DFT results

HISS run on Li14Mn2O9 (lithium manganese oxide) (P-3, #147), +2% isotropic strain within the (0001) plane finished: net magnetic moment μ = 0.4 μ_B/atom
PBEsol+SOC run on intermetallic NbRh2Fe (P4/mmm, #123) finished: net magnetic moment μ = 0.8 μ_B/atom
r2SCAN run on intermetallic FeCo4Pd (P6/mmm, #191) finished: net magnetic moment μ = 1.8 μ_B/atom
PBEsol run on NbCr3C4 (niobium chromium carbide) (Pm-3m, #221), -3% isotropic strain within the (001) plane finished: net magnetic moment μ = 0.3 μ_B/atom
r2SCAN run on CaFeOS (Cmc21), on the lattice of CaCoOS finished: net magnetic moment μ = 0.0 μ_B/atom
PBEsol run on Rb2NiBr5 (I4mm) finished: net magnetic moment μ = 0.1 μ_B/atom
HSE06 run on Ba2RuPbS6 (barium ruthenium lead sulfide) (P4/mmm, #123), at p = 3 GPa finished: net magnetic moment μ = 0.3 μ_B/atom
r2SCAN run on Co6InO8 (Fm-3m) finished: net magnetic moment μ = 0.5 μ_B/atom
PBEsol run on intermetallic FePtNi14 (Amm2, #38), -0.75% isotropic strain within the (100) plane finished: net magnetic moment μ = 0.7 μ_B/atom
r2SCAN run on Co4Ni5Pt (Amm2) finished: net magnetic moment μ = 1.1 μ_B/atom
rMS-RPBEl run on intermetallic ReNiSn (F-43m, #216) finished: net magnetic moment μ = 0.8 μ_B/atom
r2SCAN+rVV10 run on Mn3MoO6 (manganese molybdenum oxide) (R-3, #148) finished: net magnetic moment μ = 1.5 μ_B/atom
HSE06 run on GdSF (P4/nmm, #129) finished: net magnetic moment μ = 2.3 μ_B/atom
r2SCAN run on Ti5VAlC3 (titanium vanadium aluminum carbide) (R3m, #160), -0.5% axial strain in the [0001] direction finished: net magnetic moment μ = 0.1 μ_B/atom
HSE06 run on Ba2MnGa2O6 (barium manganese gallium oxide) (R-3m, #166), at p = 5 GPa finished: net magnetic moment μ = 0.3 μ_B/atom
BLYP run on intermetallic Pd3NiAu2 (P4/mmm, #123), AFM, alternating (110) planes finished: net magnetic moment μ = 0.0 μ_B/atom
LAK run on VIn2AlO6 (vanadium indium aluminum oxide) (R3, #146) finished: net magnetic moment μ = 0.2 μ_B/atom
r2SCAN run on Na3Cu3Zn2NiO6 (P31m, #157) finished: net magnetic moment μ = 0.1 μ_B/atom
r2SCAN run on intermetallic Fe3Pd3Mn2 (Pmmm, #47), +1.6% isotropic strain within the (001) plane (remark: not the ground state) finished: net magnetic moment μ = 2.3 μ_B/atom
PBEsol run on GdSc2ZnN (P4/mmm), at 2.5 GPa finished: net magnetic moment μ = 1.5 μ_B/atom
PBEsol run on Li14MnCuO9 (lithium manganese copper oxide) (P3, #143), +2% isotropic strain within the (0001) plane finished: net magnetic moment μ = 0.2 μ_B/atom
PBEsol run on WCo4Al5 (P4/mmm) finished: net magnetic moment μ = 0.0 μ_B/atom
SCAN+rVV10 run on intermetallic HfCo2Ga (P42/mmc, #131) finished: net magnetic moment μ = 0.3 μ_B/atom; vs observed: HfCo2Ga (L2_1, Fm-3m): saturation moment per atom 0.135 μB
LDA+U run on Sr2ReCdO6 (Fm-3m) finished: net magnetic moment μ = 0.1 μ_B/atom
LDA run on Mn3Al2Sn (Cmmm) finished: net magnetic moment μ = 1.2 μ_B/atom
PBEsol+SOC run on rutile VO2 (P42/mnm, #136) finished: net magnetic moment μ = 0.3 μ_B/atom
EV93 run on intermetallic FeCoSn (P63/mmc, #194) finished: net magnetic moment μ = 1.1 μ_B/atom; vs observed: saturation moment per atom 0.8567 μB (polycrystal, 5 K, SQUID magnetometry)
PBEsol+SOC run on CsTlMnCl4Br2 (I-4m2) finished: net magnetic moment μ = 0.3 μ_B/atom
LDA run on CaCoS2O8 (C2/m, #12), parallel spin alignment finished: net magnetic moment μ = 0.2 μ_B/atom
HSE12s run on FeIrPtGa (F-43m) finished: net magnetic moment μ = 1.2 μ_B/atom
AM05 run on Ba3FeSn2O9 (barium iron tin oxide) (P-3m1, #164), at p = 2.5 GPa finished: net magnetic moment μ = 0.3 μ_B/atom
HSE06 run on intermetallic CoNi4Al5 (P3m1, #156) finished: net magnetic moment μ = 0.3 μ_B/atom